Computed values

pyrochlore Lu2V2O7 [Fd-3m] | r2SCAN+U | net magnetic moment 0.18 μB/atom; vs measured: net moment = 0.176 μB/atom (at 5 K, by magnetisation measurements, on a polycrystal)
InMo4O6 [P4/mbm] | r2SCAN+U | net magnetic moment 0.00 μB/atom
trigonal SrMgNiF6 [P-31c, trigonal] | r2SCAN+U | net magnetic moment 0.22 μB/atom
monoclinic CuNiO2 [C2/m, monoclinic] | r2SCAN+U | net magnetic moment 0.00 μB/atom
monoclinic Bi12NiO20 [C2, monoclinic] | r2SCAN+U | net magnetic moment 0.12 μB/atom
cubic NaTl2MoF6 [Fm-3m, cubic] | r2SCAN+U | net magnetic moment 0.30 μB/atom
triclinic Ce2AuP2O [P-1, triclinic] | r²SCAN | net magnetic moment 0.33 μB/atom
Zn2AlCr3Se8 [R-3m] | r²SCAN | net magnetic moment 0.00 μB/atom